Calculated properties

At the LDA level, A15 V3Ge shows an isotropic shear modulus of 38.6 GPa, a Young's modulus (isotropic average) of 109 GPa, a ν (polycrystalline) of 0.415, an elastic stiffness coefficient c11 of 242 GPa, an elastic stiffness coefficient c12 of 202 GPa and an elastic stiffness coefficient c13 of 202 GPa. As measured, V3Ge (Pm-3n) has a C11 of 291.4 GPa (A15, single crystal, 298 K) and a C12 of 108.2 GPa (A15, single crystal, 298 K).
According to HSE06, CeCu2Si2 in I4/mmm has a spin moment per Ce atom of 0.97 Bohr magnetons. As measured, it has an ordered moment of 0.1 μB (for Ce, spin-density wave, stoichiometric, approximate, neutron scattering).
At the LDA level, KYbW2O8 in C2/c (remark: without LO-TO splitting) shows a highest optical phonon frequency at Γ of 927 1/cm.
At the HSE06 level, PbO in P4/nmm shows a theoretical minimum vertical gap between the valence and conduction bands of 2.82 eV. Measurements on it find a smallest direct gap of 2.84 eV (300 K, optical absorption).
At the revTPSS level, Pb4Ga4GeS12 in P-42_1c shows a unit cell dimension a of 12.779 Å and a length of lattice vector c of 6.098 Å. When Pb4Ga4GeS12 (P-421c) is measured, a = 12.673, c = 6.128 Å (tetragonal).
At the LDA level, c-BAs shows a long-wavelength transverse optical (TO) phonon frequency of 701 1/cm. As measured, it has a zone-centre TO phonon of 695 cm⁻¹ (zinc blende, Raman scattering).
According to rev-vdW-DF2, zinc-blende ZnS has a heat of formation of -0.86 eV atom⁻¹. In experiments on it, the formation enthalpy is -205.98 kJ/mol (298 K, more stable of two crystalline forms).
At the BLYP level, Co3O4 in Fd-3m shows an elastic stiffness coefficient c33 of 284 GPa, an elastic stiffness coefficient c44 of 96.6 GPa and an elastic stiffness coefficient c66 of 96.6 GPa.